1. C18H10Cl2O2S2 (P-1), -1.2% uniaxial strain along [100]: PET-MAD-S 1.6+D3(BJ) (machine-learned potential) volume 11.1 Å³/atom; vs expt.: unstrained C18H10Cl2O2S2 (P-1): volume 11.20 Å³/atom (130 K, diffraction)
2. Mn3AlB4 (Pmmm), +1% biaxial strain in the (001) plane: SevenNet-l3i5 (machine-learned potential) (remark: doubtful: it relaxed to a cell whose proportions differ from the given one's by over 8%) volume 8.7 Å³/atom
3. BeHg4S5 (P3m1): r²SCAN volume 23.7 Å³/atom
4. RbAgHgTe2 (I-4m2): PBEsol volume 30.9 Å³/atom
5. Li2CdGe (Fm-3m): r²SCAN volume 16.4 Å³/atom
6. FeCo5Pd (R3m), -0.8% uniaxial strain along [11-20]: PET-OMat-S (machine-learned potential) volume 11.7 Å³/atom
7. Sc3Ni2Cu (P-3m1), -0.8% biaxial strain in the (0001) plane: PET-OMAD-S (machine-learned potential) volume 15.5 Å³/atom
8. BaLuP2O8 (P-3m1), +2% biaxial strain in the (0001) plane: r²SCAN+D4 volume 15.9 Å³/atom
9. K4Ta3NbO12 (Im-3m), -1% biaxial strain in the (111) plane: MACE-MPA-0 (machine-learned potential) volume 13.0 Å³/atom
10. Zr3TiS8 (P-43m): r²SCAN volume 20.2 Å³/atom
11. Sr2NiSO6 (I4/m): PBEsol volume 10.6 Å³/atom
12. Ba2Ca4TiO8 (I4/mmm): PBEsol volume 16.1 Å³/atom
13. Sn4PbSe5 (I4/m): PBEsol volume 26.7 Å³/atom
14. RhNi2Cu2Al5 (P4mm), +0.5% biaxial strain in the (001) plane: r²SCAN volume 12.6 Å³/atom
15. NbIr3 (P63/mmc): LDA volume 14.4 Å³/atom; vs expt.: NbIr3 (Pm-3m): volume 14.72 Å³/atom (diffraction)
16. HgZn4Se2Te3 (R3m): vdW-DF-C09 volume 27.7 Å³/atom
17. RbTlSc2Se4 (P-6m2): GAM volume 28.7 Å³/atom
18. Lu2ZrTaN4 (P2/m): r²SCAN volume 12.1 Å³/atom
19. Cr5Ga2C3 (R-3m), at 12 GPa: PBEsol volume 9.8 Å³/atom
20. CaC2 (P-1), started as P-1 (form 1): PBEsol volume 15.5 Å³/atom; vs expt.: volume 16.32 Å³/atom (diffraction)
21. Co5Ir (P4/mmm): PBEsol volume 11.1 Å³/atom
22. YNi4B (P6/mmm), +1% biaxial strain in the (0001) plane: SevenNet-l3i5 (machine-learned potential) volume 12.6 Å³/atom
23. LaSc3As4Te4 (Pm): MACE-MPA-0 (machine-learned potential) volume 24.4 Å³/atom
24. Pb3SnTe4 (Cmmm): SCAN volume 33.7 Å³/atom
25. Sc5GeSeS4 (C2/m), +2.4% biaxial strain in the (010) plane: r²SCAN volume 21.1 Å³/atom
26. HfSbS4 (C2/m): r²SCAN+D3(BJ) volume 23.1 Å³/atom
27. Ca2Al2S5 (P-3m1): HSE06+D3 volume 22.5 Å³/atom
28. Nb2Mo3 (C2/m): r²SCAN volume 16.5 Å³/atom
29. Ti3Ge (Pm-3n): mBEEF volume 15.7 Å³/atom
30. PbMn2F6 (P-31m), no spin: SCAN+rVV10 volume 13.4 Å³/atom
31. Cs2SnCl2At2 (I4/mmm): PBEsol volume 42.2 Å³/atom
32. Y2NOCl (P3m1): PBEsol volume 17.2 Å³/atom